BaCaCu<sub>4</sub>In<sub>2</sub> [Pmm2]
functional: HSE12s
DOS within ~0.4 eV of E<sub>F</sub>: 0.427 states/eV per atom
mixing enthalpy with respect to Pmma CaCu<sub>2</sub>In and Pmma BaCu<sub>2</sub>In: 32.67 meV/atom

MgIrAgIn [F-43m]
functional: MACE-MPA-0 (machine-learned potential)
remark: without LO-TO splitting
ω<sub>max</sub>(Γ): 227 cm-1

FeB-type lanthanum monosilicide
functional: PBEsol+SOC
DOS within ~0.2 eV of E<sub>F</sub>: 0.897 states/eV per atom

CdS [P42/mnm], -3.6% uniaxial strain along [110]
functional: r2SCAN+D4
volume: 26.0 Å^3/atom
experiment: unstrained CdS (F-43m): volume 24.81 Å³/atom (diffraction)

TiMnAlGa [I4/mmm]
functional: DFT-r2SCAN
remark: doubtful
formation enthalpy: -0.39 eV atom⁻¹

ZrNi2Si2 [I4/mmm]
functional: DFT-HSE06
lowest optical phonon frequency at Γ (imaginary shown as negative): 171.8 cm-1

Pb3HgSe3Te [R3m]
functional: optB88-vdW
remark: without LO-TO splitting
ω<sub>max</sub>(Γ): 133 cm-1

Hf2TaIrO8 [Cmm2]
functional: DFT-r2SCAN
crystallographic density D<sub>x</sub>: 9.919 g/cm3
⟨d<sub>NN</sub>⟩: 2.016 Å
unit cell dimension a: 6.752 Å
cell parameter along the b axis: 6.769 Å
cell length c: 6.286 Å
mean bond length between the Ta site and its 6 nearest neighbours: 1.990 Å

AgCu<sub>2</sub> [I4/mmm]
functional: DFT-r2SCAN
remark: doubtful
average band velocity magnitude at E<sub>F</sub>: 10.02 10⁵ m/s

half-Heusler YNiSb
functional: DFT-PBEsol
volume: 20.6 Å^3/atom
experiment: volume 20.96 Å³/atom (diffraction)

TaMoW<sub>6</sub> [Cmmm]
functional: DFT-HSE06
calculated band gap E<sub>g</sub>: 0.00 eV

RbCs<sub>2</sub>OCl [P4/mbm]
functional: PBEsol+D3(BJ)
calculated band gap E<sub>g</sub>: 0.77 eV

AgRhCo<sub>4</sub>Al<sub>6</sub> [I4/mmm]
functional: r2SCAN+rVV10
formation enthalpy: -0.52 eV atom⁻¹

Pt<sub>2</sub>Cu [P6<sub>3</sub>/mmc]
functional: DFT-PBEsol
DOS within ~0.2 eV of E<sub>F</sub>: 0.920 states/eV per atom
Drude plasma energy ħω_p averaged over directions: 7.266 eV
bare in-plane plasma frequency ω<sub>p</sub>,ab: 7.869 eV
intraband plasma frequency ω<sub>p</sub> (E ∥ c): 5.878 eV
ρ × λ (directional average): 5.869 10⁻¹⁶ Ω m²
ρλ figure of merit for basal-plane transport: 5.364 10⁻¹⁶ Ω m²

LaScNi<sub>2</sub>Sn<sub>2</sub> [P-3m1], strained +2.25% in shear between [11-20] and [0001]
functional: OFR2
DOS within ~0.2 eV of E<sub>F</sub>: 0.455 states/eV per atom
strain energy per atom: 1.545 meV/atom
shear stress τ: 1.095 GPa

SbGaAlAs<sub>3</sub> [C222<sub>1</sub>]
functional: DFT-r2SCAN
DOS within ~0.4 eV of E<sub>F</sub>: 0.258 states/eV per atom